formula; symmetry; system; method; remark; result; experimental value
MoSTe; R3m; -1.6% biaxial strain in the (0001) plane; rev-vdW-DF2; -; lowest optical phonon at the zone centre (negative if imaginary) 159.4 cm⁻¹; -
CoTa2O6; P42/mnm; -0.75% uniaxial strain along [100]; RPBE; -; computed band gap 0.4 eV; unstrained CoTa2O6 (trirutile, P42/mnm): band gap = 3.22 eV (powder, UV-Vis diffuse reflectance)
pyrochlore Bi2Sn2O7; Fd-3m; -; LAK; -; mean electron effective mass 0.41 m_e; -
defect chalcopyrite CdAl2Te4; -; biaxially strained by -1.5% in the (001) plane; RPBE+D3; -; hole mass (harmonic mean over directions) 0.289 m_e; -
LaZrBr2; R3m; -; SCAN; doubtful: the average over energy may be far from the value at the Fermi level itself, and can even change the other way; density of states within about 0.2 eV of the Fermi level 1.032 states/eV per atom; -
PbSn3O4; Cm; at a pressure of 2 GPa; LDA; -; hole mass (harmonic mean over directions) 0.930 m_e; -
rock-salt magnesium selenide; -; -; PBEsol; -; "density 4.242 g/cm³; mean distance to the nearest neighbour 2.724 Å; lattice constant a 5.448 Å; mean distance from the Mg site to its 6 nearest neighbours 2.724 Å"; density = 4.21 g/cm³ (rock salt), a = 5.45 Å (rock-salt, 298 K)
LaYAl2O6; R32; -; MACE-MPA-0 (machine-learned potential); without LO-TO splitting; highest zone-center phonon frequency 731 cm-1; -
Cu5NiSn2; Pmm2; ε_[010] = -1.6%, uniaxial; PBE; -; "density of states within about 0.2 eV of the Fermi level 0.344 states/eV per atom; energy relative to the unstrained cell 1.784 meV/atom; uniaxial stress, positive in tension -2.555 GPa"; -
Sc2O3; R-3c; -; PBEsol; -; volume 12 Å³/atom; Sc2O3 (Ia-3): volume = 11.80 Å³/atom (diffraction)
Sn2SSe3; P3m1; at the lattice parameters of Pt2SSe3; PBE+D3(BJ); -; "mean distance to the nearest neighbour 2.601 Å; mean distance from the Sn site to its 6 nearest neighbours 2.609 Å"; -
CaLaNi2O6; Fm-3m; -; MACE-MPA-0 (machine-learned potential); -; bulk modulus 133 GPa; -